Q: What does HSE12s give for ordered PbS0.5Se0.5 (C2/m, monoclinic) ((001) plane strained biaxially by -3%) (remark: doubtful: the gap is so narrow that the bands may be crossed or inverted)?
A: The calculated bandgap energy is 0.1 eV.
In experiments on unstrained PbS0.5Se0.5 (alloy, Fm-3m), the band gap is 0.33 eV (300 K).

Q: What does r2SCAN give for ordered Sn0.25Si0.75 (Pmn2_1, orthorhombic)?
A: The ρ is 3.602 g/cc, the average nearest-neighbor distance is 2.405 Å, the lattice parameter a is 4.015 Å, the lattice constant b is 6.675 Å, the c lattice constant is 6.984 Å and the average distance between Si and its 4 nearest neighbours is 2.445 Å.

Q: What does r2SCAN give for Nb2VC3 (P-3m1)?
A: The ρ is 7.191 g/cc, the average nearest-neighbor distance is 2.174 Å, the lattice parameter a is 3.107 Å, the c lattice constant is 7.535 Å and the avg. NN distance at the Nb site (6 neighbors) is 2.220 Å.

Q: What does RPA@r²SCAN give for LiMg3O4Tl (Cm, monoclinic)?
A: The formation energy from the elements is -2.3 eV/atom.

Task: estimate the r²SCAN+D3(BJ) result for H4Lu2S2Sr (I4/mmm, tetragonal).
Answer: atomic volume 14 Å³ per atom

Task: estimate the HLE17 result for B2BeC2 (Pnnm, orthorhombic).
Answer: calculated minimum direct band gap 2.328 eV

Task: estimate the HSE06 result for Ga3Al3B2As8 (R3m) (on the lattice of Ga3Al3B2P8).
Answer: calculated minimum direct band gap 1.029 eV

Task: estimate the HISS+SOC result for AgBaGe2Zn (I-4m2, tetragonal).
Answer: density of electronic states g(E) within roughly 0.2 eV on either side of the Fermi level 0.221 states/eV per atom

Q: What does optB86b-vdW give for B6HfZr2 (P6/mmm, hexagonal)?
A: The formation energy from the elements is -1.1 eV/atom.

Q: What does PET-MAD-S 1.6 (machine-learned potential) give for InSb (Cmc21)?
A: The atomic volume is 35 Å³ per atom.
When InSb (F-43m) is measured, the volume is 33.85 Å³/atom (diffraction).

Q: What does HSE06+BSE give for GeMgN2O8 (C2/m, monoclinic)?
A: The lowest direct exciton binding energy is 0.817 eV, the lowest bright exciton energy is 3.498 eV and the refractive index at λ = 589 nm from the Bethe–Salpeter equation is 2.005.

Task: estimate the r2SCAN result for Sr2ZnIn3 (Cm) (on the lattice of Sr2MgIn3).
Answer: electron-phonon interaction constant lambda 0.363 and electron MFP at 300 K 7.161 nm

Q: What does PBEsol give for MgS2SeTeZn3 (Amm2, orthorhombic)?
A: The atomic volume is 23 Å³ per atom.

Task: estimate the HSE06 result for BaLa3 (P4/mmm, tetragonal).
Answer: density of electronic states g(E) within roughly 0.2 eV on either side of the Fermi level 1.398 states/eV per atom and mean Fermi velocity ⟨v_F⟩ 3.059 10⁵ m/s

Task: estimate the r2SCAN result for TiBiS2 (P-6m2) (+5.4% shear strain between [11-20] and [0001]).
Answer: density of electronic states g(E) within roughly 0.2 eV on either side of the Fermi level 0.279 states/eV per atom, mean Fermi velocity ⟨v_F⟩ 7.112 10⁵ m/s, DOS spin polarization near E_F 7.06 %, maximum local spin moment 0.696 Bohr magnetons, E_strained − E_unstrained 1.576 meV/atom and τ 0.449 GPa

Q: What does PBEsol give for HgTl (Pm-3m, cubic)?
A: The bulk modulus B_0 is 37 GPa.